DFT results

crystal; symmetry; case; method; remark; result; lab value
nickel pyrovanadate (Ni2V2O7); P21/c; -; r²SCAN+U; -; atomic volume 11.3 Å³ per atom; volume 11.33 Å³/atom (diffraction)
GeSe2; Ibam; -; r²SCAN+rVV10; -; net magnetization 0.00 μ_B/atom; -
CaZn2CoTe4; P3m1; -; r²SCAN; the magnetic order is undecided; "max. atomic moment 2.06 μB; μ0M 0.10 T; absolute value of the spin polarization at EF 38 %; FM stabilisation energy against the most favourable competing order 0.0 meV per magnetic atom"; -
Cs3NaFe12O20; Fm-3; -; r²SCAN+U; -; bulk modulus K 69 GPa; -
Mg2AsN3; Cmc21; -; r²SCAN; -; E_f -0.66 eV per atom; -
MnFeHfN3; Cm; -; r²SCAN; -; "max. atomic moment 3.52 μB; μ0M 0.00 T; FM stabilisation energy against the most favourable competing order -445 meV per magnetic atom"; -
Sc3MnC4; Immm; double counting: fixed, bands: pbesol, kelvin: 600; PBEsol+DMFT at 600 K with a fixed double counting, paramagnetic; -; "Eg (DMFT, paramagnetic) 0.0 eV; ratio of the DMFT effective mass to the band mass 2.68; Sommerfeld coefficient γ per formula unit from DMFT 30.0 mJ/(mol K²); maximum single-axis long-lived local moment of the paramagnetic phase from DMFT 1.56 μB; highest DMFT-calculated instantaneous local moment along the quantization axis 2.40 μB"; -
Ag2HfTiO5; P1; -; r²SCAN; -; "D_calc 7.07 g/cc; E_compound − E_competing phases 60 meV per atom; atomisation energy per atom 5.81 eV per atom"; -
magnesium orthosilicate (Mg2SiO4); Fd-3m; -; HSEsol; -; computed band gap 7.10 eV; Mg2SiO4 (forsterite, Pnma): optical gap 7.5 eV (single crystal, onset of absorption, possibly excitonic, band gap may be higher, optical transmission)
Sr4ScO5; P-3m1; -; r²SCAN; -; "D_calc 4.46 g/cc; E_compound − E_competing phases 73 meV per atom; atomisation energy per atom 5.53 eV per atom; density of states at the Fermi level 0.06 per eV per atom"; -
Bi2Cu2Se5; P-3m1; -; HSE06+D3; -; D_calc 7.20 g/cc; -
Ti3Mo; Immm; -; r²SCAN; -; atomic volume 16.6 Å³ per atom; -
germanium disulfide (GeS2); Fd-3m; -; r²SCAN+rVV10; -; bulk modulus K 63 GPa; GeS2 (amorphous): bulk modulus 13.5 GPa
Co6B; Cmcm; -; r²SCAN; -; E_f -0.06 eV per atom; -
NaSmS2; R-3m; -; r²SCAN; -; "D_calc 4.16 g/cc; E_compound − E_competing phases -112 meV per atom"; -
BaCaIn4Bi2Sb2; R-3m; -; r²SCAN+rVV10; -; E_f -0.54 eV per atom; -
CaGa2BiAs; P21/m; -; HSE06 with spin-orbit coupling; -; E_inv (HSE06, negative for inverted bands) -0.23 eV; -
BaFe4As4; P4/mmm; nonmagnetic calculation; r²SCAN; -; E_f -0.10 eV per atom; -
TiTa2AgZnSn2Ge; Pbcm; -; r²SCAN; -; net magnetization 0.00 μ_B/atom; -
V6NiSn; Pm-3; -; r²SCAN; -; bulk modulus K 183 GPa; -
Mn2Co3; R-3m; -; r²SCAN; -; "max. atomic moment 3.42 μB; μ0M 2.41 T; absolute value of the spin polarization at EF 21 %; FM stabilisation energy against the most favourable competing order 153 meV per magnetic atom"; -
Ti3O2; I4/mmm; -; r²SCAN+U; -; net magnetization 0.00 μ_B/atom; -
chromium(III) fluoride (CrF3); R-3c; -; PBE0; -; "max. atomic moment 2.42 μB; μ0M 0.00 T; FM stabilisation energy against the most favourable competing order -21 meV per magnetic atom"; ordered moment 3 μB (rhombohedral VF3 type, for Cr, neutron diffraction)
Cu5Si3; P21/m; -; r²SCAN; -; E_f -0.01 eV per atom; -
MnFe6In4TiO18; P21212; -; r²SCAN+U; -; "net magnetization μ₀M with unconstrained spin directions 0.09 T; energy of the FM state above the lowest magnetic order (collinear or noncollinear) 195 meV per magnetic atom"; -
CaMo2O4; I-4m2; -; HSE06; -; net magnetization 0.00 μ_B/atom; -
Mn9Te2Cl16; Pnnm; -; HSE06; -; computed minimum direct energy gap 1.81 eV; -
ReMn3Al2Ge2; P-4m2; -; r²SCAN; -; "D_calc 8.18 g/cc; E_compound − E_competing phases 164 meV per atom; atomisation energy per atom 4.11 eV per atom; density of states at the Fermi level 0.34 per eV per atom"; -
kappa-alumina; -; -; DD-r²SCANH; -; computed band gap 9.08 eV; Al2O3 (phase not stated): band gap 8.8 eV
Li3Mg6Sb3N2; P-3m1; -; r²SCAN+rVV10; -; computed band gap 0.00 eV; -
La2Co2GeSi; P4mm; -; r²SCAN; -; atomic volume 20.5 Å³ per atom; -
Ge2TaSe4; P63/mmc; -; r²SCAN+rVV10; -; net magnetization 0.00 μ_B/atom; -